formula; symmetry; system; method; remark; electron work function [eV]; experiment
SrBiSe2F; -; Ti substitutional on Bi (Ti_Bi) in a sheet, 1 out of 4; optPBE-vdW; doubtful; 4.59; -
TaCo; No. 63; (010) face, 12.4 Å thick layer; hybrid DFT (HSE06); -; 3.81; -
Pd4SiP; I41/amd; (110) surface, 6.0 Å film; optB88-vdW; -; 4.72; -
Zr3NbPd2; -; (110) slab, approximately 10 Å thick, {110} in cubic notation, with copper replacing the outermost palladium; DFT (r2SCAN); -; 3.91; -
Cr2Al; No. 164; (10-10) face, 14.1 Å thick layer; HISS; -; 3.95; -
CaLaZnIn; No. 216; (110) face, 10.7 Å thick layer; DFT-PBEsol; -; 3.34; -
Y2Hf2N3; No. 12; (010) face, 8.4 Å thick layer; r2SCAN+SOC; -; 3.00; -
Y2C electride; R-3m; (10-11) surface, 15.2 Å film; DFT (r2SCAN); -; 2.84; Y2C (R-3m): work function = 2.9 eV (polycrystal, photoelectron spectroscopy)
HfZrCTe; P-3m1; (11-20) surface, 3.5 Å film; DFT-PBEsol; -; 3.98; -
CuAlGe; No. 216; (110) face, 6.1 Å thick layer; DFT (r2SCAN); -; 4.75; -
PtAu4Cu5; No. 123; (110) face, 7.9 Å thick layer; DFT (r2SCAN); -; 4.98; -
RuPdAs; F-43m; (110) surface, 12.1 Å film; DFT (r2SCAN); -; 4.71; -
IrNi; No. 166; (10-10) face, 6.1 Å thick layer; vdW-DF; -; 4.63; -
PtZnIn; -; (110) slab, thickness ≈ 11 Å, Sn substituted for the outermost In; DFT (r2SCAN); -; 4.47; -
Y4ScAg5; P4/mmm; (110) surface, 9.9 Å film; DFT (LDA); -; 3.57; -
PtCu4; -; (001) slab, thickness ≈ 7 Å, Fe substituted for the outermost Cu; DFT-PBEsol; -; 4.85; -